| crystal | symmetry | case | functional | remark | result | experiment |
|---|---|---|---|---|---|---|
| Rb<sub>5</sub>AgO<sub>2</sub>Te | P4/mmm, no. 123 | - | PBE0 | - | atomic volume 34.5 Å^3/atom | - |
| MgTaCo<sub>4</sub>Ga<sub>2</sub> | P4/mmm, no. 123 | +2.25% uniaxial strain along [110], other dimensions held | SevenNet-0 (machine-learned potential) | - | strain energy E<sub>s</sub> 3.894 meV per atom; σ<sub>uniaxial</sub> (tensile > 0) 4.206 GPa | - |
| Fe3CoPtNi7 | Pmmm | - | BLYP | - | magnetization M 1.26 μB per atom | - |
| MgPb<sub>3</sub>Sn<sub>2</sub>S<sub>6</sub> | P3m1, no. 156 | -0.5% biaxial strain in the (0001) plane | SG4 | - | strain energy E<sub>s</sub> 0.308 meV per atom; average in-plane stress (tensile positive) -0.377 GPa | - |
| L12 PtCo<sub>3</sub> | - | - | WC | - | density of states N(E) averaged over approximately E<sub>F</sub> ± 0.2 eV 1.218 states/eV per atom; average Fermi velocity 3.294 10⁵ m/s; spin polarization around the Fermi energy -61.65 %; maximum atom-resolved spin moment 1.759 μB | - |
| Ga<sub>5</sub>AlP<sub>2</sub>Sb<sub>4</sub> | C2, no. 5 | - | PET-MAD-S 1.6 (machine-learned potential) | - | shear modulus (VRH average) 35.55 GPa; VRH Young's modulus 88.37 GPa; polycrystalline Poisson's ratio ν (Hill average) 0.243; H<sub>V</sub> (empirical estimate) 5.368 GPa; longitudinal wave velocity of the polycrystalline aggregate 4.587 km s⁻¹; polycrystalline transverse sound velocity 2.673 km s⁻¹ | - |
| SrPd<sub>5</sub>Ga<sub>2</sub> | Immm, no. 71 | +2.4% biaxial strain in the (100) plane, other dimensions held | PBEsol | - | density of states N(E) averaged over approximately E<sub>F</sub> ± 0.2 eV 0.313 states/eV per atom; strain energy E<sub>s</sub> 16.61 meV per atom; average in-plane stress (tensile positive) 5.912 GPa | - |
| Al<sub>3</sub>BP<sub>3</sub>Sb | Amm2, no. 38 | - | OFR2 | - | hole eff. mass (directional harmonic avg.) 0.286 m0 | - |
| HfZr2SiC4 | P3m1 | - | PBEsol | - | hole eff. mass (directional harmonic avg.) 1.171 m0 | - |
| GaAl4N2P3 | I-4m2 | - | r2SCAN | - | atomic volume 15.7 Å^3/atom | - |
| TaNbP2 | Pc | - | r2SCAN | - | calculated band gap E<sub>g</sub> 0.00 eV | - |
| MnFePdNi<sub>5</sub> | P4/mmm, no. 123 | - | PET-OMat-S (machine-learned potential) | - | elastic stiffness c44 122.8 GPa; polycrystalline Poisson's ratio ν (Hill average) 0.239; longitudinal wave velocity of the polycrystalline aggregate 5.237 km s⁻¹; polycrystalline transverse sound velocity 3.066 km s⁻¹; θ<sub>D</sub> from the mean sound velocity 445.0 K | - |
| ordered MgHf<sub>0.5</sub>Zr<sub>0.5</sub>N<sub>2</sub> | P2/m, no. 10 | +2% biaxial strain in the (001) plane | GLLB-SC | - | calculated band gap E<sub>g</sub> 2.59 eV | - |
| Fr2KScCl6 | Fm-3m | on the lattice of Fr2KAlCl6 | PBEsol | - | calculated band gap E<sub>g</sub> 4.13 eV | - |
| GeSi13 | Cm | - | LAK | - | hole eff. mass (directional harmonic avg.) 0.228 m0 | - |
| CsAgF<sub>6</sub> | R-3, no. 148 | - | HSE06 | - | D<sub>calc</sub> 3.843 g/cm^3; mean nearest-neighbor separation 2.041 Å; lattice parameter along the a axis 8.081 Å; lattice parameter c 8.131 Å; average Ag-site bond length (6 nearest neighbors) 1.876 Å | - |
| NiGa<sub>2</sub> | P4/mmm, no. 123 | - | r2SCAN | - | atomic volume 14.9 Å^3/atom | - |
| CO2 | I-42d | - | LDA | - | atomic volume 7.4 Å^3/atom | CO2 (Pa-3): volume = 14.82 Å³/atom (150 K, diffraction) |
| gamma-Bi<sub>2</sub>Sn<sub>2</sub>O<sub>7</sub> | - | -1% biaxial strain in the (110) plane | HSE06 | - | calculated band gap E<sub>g</sub> 3.84 eV | unstrained Bi2Sn2O7 (phase not stated): optical gap = 2.79 eV (powder, direct-transition Tauc plot, UV-vis diffuse reflectance) |
| Hf<sub>2</sub>TiO<sub>5</sub> | Cmc2<sub>1</sub>, no. 36 | - | HSE06 | - | calculated band gap E<sub>g</sub> 1.59 eV | - |
| CaCu3Si2 | P63/mmc | - | PBEsol | - | atomic volume 15.5 Å^3/atom | - |
| Cu<sub>2</sub>CrS<sub>4</sub> | I-42m, no. 121 | - | r²SCAN+rVV10 | - | electron band mass 1.56 m0 | - |
| WSnO<sub>4</sub> | Pnna, no. 52 | - | PBE0 | - | calculated band gap E<sub>g</sub> 2.84 eV | band gap = 1.7 eV (α, orthorhombic) |
| Ni<sub>8</sub>As<sub>2</sub>P | C2/m, no. 12 | - | PBEsol | - | calculated band gap E<sub>g</sub> 0.00 eV | - |
| ZrV<sub>2</sub>N | Cmmm, no. 65 | at 5 GPa | PBEsol+DMFT | - | maximum long-time d-shell magnetic moment in the paramagnetic phase 0.254 μB; largest instantaneous d-electron local moment 1.838 μB; ratio of the quasiparticle effective mass to the band mass 1.262 | - |
| NiWSe<sub>4</sub> | P2/c, no. 13 | - | HSE06 | - | calculated band gap E<sub>g</sub> 0.00 eV | - |
| Fe3GaSn2 | P6/mmm | - | WC | not the ground state | calculated band gap E<sub>g</sub> 0.00 eV | - |
| BaCuSeF | P4/nmm, no. 129 | - | HSE06 | doubtful: the cell may not be fully relaxed | lattice parameter along the a axis 4.225 Å | a = 4.239, c = 9.122 Å |
| LiVPO<sub>5</sub> | Aem2, no. 39 | - | PET-OMat-S+D3(BJ) (machine-learned potential) | - | atomic volume 11.0 Å^3/atom | - |
| W<sub>2</sub>RuNi<sub>2</sub>Si<sub>4</sub> | P3m1, no. 156 | - | r²SCAN+rVV10 | - | density of states N(E) averaged over approximately E<sub>F</sub> ± 0.2 eV 0.405 states/eV per atom | - |
| PbBi2Te2Se2 | P2/m | -1.5% uniaxial strain along [100] | LDA | - | calculated smallest valence-to-conduction band gap at the same k-point 0.323 eV | - |
| TiIrCo<sub>4</sub> | F-43m, no. 216 | +2.4% uniaxial strain along [001], other dimensions held | PET-OMat-S (machine-learned potential) | - | strain energy E<sub>s</sub> 6.583 meV per atom; σ<sub>uniaxial</sub> (tensile > 0) 7.016 GPa | - |